Simulation summary

With PBE0@PBE, we obtain for a neutral S vacancy (site 3 of 6) in a sheet of Bi3SbS6 (30-atom cell) a computed widest band gap in the vicinity of the Fermi level of 2.108 eV and a computed ε(lowest unoccupied) − ε(highest occupied) of 2.108 eV.

Calculations on V_Te^{0} in ordered MgS0.5Te0.5 [P3m1] (periodic cell with 36 atoms) with HSE06 yield a computed widest band gap in the vicinity of the Fermi level of 2.202 eV and a computed ε(lowest unoccupied) − ε(highest occupied) of 2.202 eV.

Calculations on Cd6Se5Te [R3] with r2SCAN yield a computed widest band gap in the vicinity of the Fermi level of 1.163 eV and a computed ε(lowest unoccupied) − ε(highest occupied) of 1.163 eV.

Calculations on PtS3Se3Sn2 [Cm] with rVV10 (remark: doubtful: it relaxed to a cell whose proportions differ from the given one's by over 8%) yield a computed widest band gap in the vicinity of the Fermi level of 0.549 eV and a computed ε(lowest unoccupied) − ε(highest occupied) of 0.549 eV.

Calculations on HgMg3S3Se [Pm] with PBEsol yield a computed widest band gap in the vicinity of the Fermi level of 1.312 eV and a computed ε(lowest unoccupied) − ε(highest occupied) of 1.312 eV.

Calculations on anatase TiO2 [I41/amd] (under +0.75% of biaxial strain in the (001) plane) with HSEsol yield a computed widest band gap in the vicinity of the Fermi level of 3.437 eV and a computed ε(lowest unoccupied) − ε(highest occupied) of 3.437 eV. In the lab, unstrained TiO2 (anatase, I41/amd) shows a band gap of 3.3 eV (powder, UV-vis diffuse reflectance).

With r²SCANh, we obtain for HgTe (mercury telluride) [P3_221] a computed widest band gap in the vicinity of the Fermi level of 1.457 eV and a computed ε(lowest unoccupied) − ε(highest occupied) of 1.457 eV. As measured, HgTe (F-43m) has a band gap of 0 eV (a semimetal, at an unstated temperature).

Calculations on V_Ge^{0} in GeO6SnZn2 [R3] (periodic cell with 40 atoms) with LDA yield a computed widest band gap in the vicinity of the Fermi level of 2.004 eV and a computed ε(lowest unoccupied) − ε(highest occupied) of 0.048 eV.

With r2SCAN, we obtain for Zn_Ga (site 1 of 2) in defect chalcopyrite cadmium gallium selenide (1/10 substitution) a computed widest band gap in the vicinity of the Fermi level of 1.892 eV and a computed ε(lowest unoccupied) − ε(highest occupied) of 0.000 eV. In the lab, undoped CdGa2Se4 (I-4) shows a band gap of 2.43 eV (single crystal, photoelectric measurements).

Calculations on GeMg2O6Sn [R3] with PBE+D3(BJ) yield a computed widest band gap in the vicinity of the Fermi level of 3.239 eV and a computed ε(lowest unoccupied) − ε(highest occupied) of 3.239 eV.

Calculations on B_C in BaCO3 (barium carbonate) [C2/m] (25% B doping) with PBE (remark: doubtful: a missing or small moment may come from starting with too little spin, or none) yield a computed widest band gap in the vicinity of the Fermi level of 4.412 eV and a computed ε(lowest unoccupied) − ε(highest occupied) of 0.000 eV.

Calculations on Cu substituting for Zn (site 1 of 2) in MgZn3O4 [Amm2] (1 in 12) with PBE yield a computed widest band gap in the vicinity of the Fermi level of 0.544 eV and a computed ε(lowest unoccupied) − ε(highest occupied) of 0.000 eV. When Mg0.25Zn0.75O (alloy, wurtzite, P63mc) is measured, the band gap is 3.8 eV (film, 300 K, optical absorption).

With LAK, we obtain for a sheet of ordered PtSe0.25S1.75 a computed widest band gap in the vicinity of the Fermi level of 2.008 eV and a computed ε(lowest unoccupied) − ε(highest occupied) of 2.008 eV.

With HSE06@PBE, we obtain for CdHgS2 [P3m1] a computed widest band gap in the vicinity of the Fermi level of 1.101 eV and a computed ε(lowest unoccupied) − ε(highest occupied) of 1.101 eV.

With AM05, we obtain for ordered Sn0.25Si0.75 [R3] a computed widest band gap in the vicinity of the Fermi level of 0.301 eV and a computed ε(lowest unoccupied) − ε(highest occupied) of 0.301 eV.

With PBEsol, we obtain for V_P^{0} (site 2 of 6) in AlGa2In3P6 [P3m1] (periodic cell with 36 atoms) (remark: doubtful: the moment doesn't fit the electron count, so bands are partly filled on this k-mesh) a computed widest band gap in the vicinity of the Fermi level of 0.385 eV and a computed ε(lowest unoccupied) − ε(highest occupied) of 0.000 eV.

With PBE0, we obtain for cubic barium zirconate [Pm-3m] a computed widest band gap in the vicinity of the Fermi level of 5.409 eV and a computed ε(lowest unoccupied) − ε(highest occupied) of 5.409 eV. Experiment gives it a band gap of 5.33 eV (cubic perovskite).

With GFN1-xTB (tight binding), we obtain for ordered Si0.5Ge0.5 [P-3m1] a computed widest band gap in the vicinity of the Fermi level of 0.246 eV and a computed ε(lowest unoccupied) − ε(highest occupied) of 0.246 eV. When Si0.5Ge0.5 (alloy, amorphous) is measured, the optical gap is 1.45 eV (film, hydrogenated a-Si,Ge:H, about 50 at.% Ge, glow discharge, Tauc plot).

Calculations on Cd substituting for Al in α-NaAlO2 [R-3m] (under +1.2% of biaxial strain in the (0001) plane (on the ordered crystal's own axes), 1 in 7) with LDA yield a computed widest band gap in the vicinity of the Fermi level of 3.402 eV and a computed ε(lowest unoccupied) − ε(highest occupied) of 0.000 eV.

Calculations on B_Be in AsBeNa [P6_3/mmc] (1/8 substitution) with HSE06 (remark: doubtful: the run may have ended in a false, metastable or unconverged electronic or spin state) yield a computed widest band gap in the vicinity of the Fermi level of 0.809 eV, a computed ε(lowest unoccupied) − ε(highest occupied) of 0.000 eV, a net spin magnetic moment per cell of 0.500 μ_B and a largest local spin magnetic moment μ_spin of 0.132 μ_B.

Calculations on P_S (site 4 of 4) in MgS (magnesium sulfide) [P6_3mc] (1/24 substitution) with PBE0 yield a computed widest band gap in the vicinity of the Fermi level of 2.967 eV, a computed ε(lowest unoccupied) − ε(highest occupied) of 0.000 eV, a net spin magnetic moment per cell of 1 μ_B and a largest local spin magnetic moment μ_spin of 0.321 μ_B.

Calculations on ilmenite nickel(II) titanate [R-3] with AM05 yield a computed widest band gap in the vicinity of the Fermi level of 0.602 eV and a computed ε(lowest unoccupied) − ε(highest occupied) of 0.602 eV.

Calculations on Y substituting for Hf in HfZr4O10 [I4/m] (1 in 4) with PBE yield a computed widest band gap in the vicinity of the Fermi level of 3.416 eV and a computed ε(lowest unoccupied) − ε(highest occupied) of 0.000 eV.

Calculations on V_N^{0} (site 6 of 6) in Al5GaN6 [Cm] (periodic cell with 36 atoms) with PBE yield a computed widest band gap in the vicinity of the Fermi level of 2.550 eV and a computed ε(lowest unoccupied) − ε(highest occupied) of 0.141 eV.

Calculations on As_Se (site 1 of 4) in a sheet of GeS2Se4Sn2 (25% As doping) with PBEsol (remark: doubtful) yield a computed widest band gap in the vicinity of the Fermi level of 0.244 eV.

Calculations on Tl_Ga^{0} in GaO4TlZn [R3m] (periodic cell with 28 atoms) with HSE06@PBE yield a computed widest band gap in the vicinity of the Fermi level of 1.632 eV and a computed ε(lowest unoccupied) − ε(highest occupied) of 1.632 eV.

With HSE06@PBE, we obtain for InGaPAs [Pmm2] (under -1% of biaxial strain in the (100) plane ({100} on the underlying tetragonal axes)) a computed widest band gap in the vicinity of the Fermi level of 0.875 eV and a computed ε(lowest unoccupied) − ε(highest occupied) of 0.875 eV.

With r2SCAN, we obtain for V_Ge^{0} (site 2 of 2) in Ge2HfO8Zr [C2] (periodic cell with 24 atoms) a computed widest band gap in the vicinity of the Fermi level of 2.896 eV and a computed ε(lowest unoccupied) − ε(highest occupied) of 1.311 eV.

Calculations on V_Al^{0} (next to 4 As) in Al3As2Sb [I-4m2] (periodic cell with 54 atoms) with HSE06 (remark: doubtful) yield a computed widest band gap in the vicinity of the Fermi level of 0.979 eV, a net spin magnetic moment per cell of 3 μ_B and a largest local spin magnetic moment μ_spin of 0.269 μ_B.

Calculations on V_S^{0} (3-fold site) in Sb2S3 (antimony sulfide) [R-3m] (-0.5% biaxial strain in the (0001) plane, 35-atom supercell) with HSE06@PBE yield a computed widest band gap in the vicinity of the Fermi level of 0.711 eV and a computed ε(lowest unoccupied) − ε(highest occupied) of 0.711 eV. When undoped Sb2S3 (orthorhombic, Pnma) is measured, the band gap is 1.7 eV (300 K).

With LDA, we obtain for Al_Si in ordered Sn0.5Si0.5O2 [Cmmm] (1-in-4 doping, with +1.5% equibiaxial strain parallel to (001), a {001} plane of the underlying tetragonal lattice) a computed widest band gap in the vicinity of the Fermi level of 1.891 eV and a computed ε(lowest unoccupied) − ε(highest occupied) of 0.000 eV.

Calculations on spinel cadmium gallate with r²SCAN+D3(BJ) yield a computed widest band gap in the vicinity of the Fermi level of 2.073 eV and a computed ε(lowest unoccupied) − ε(highest occupied) of 2.073 eV. In the lab, CdGa2O4 (Fd-3m) shows a band gap of 3.5 eV (powder, diffuse reflectance).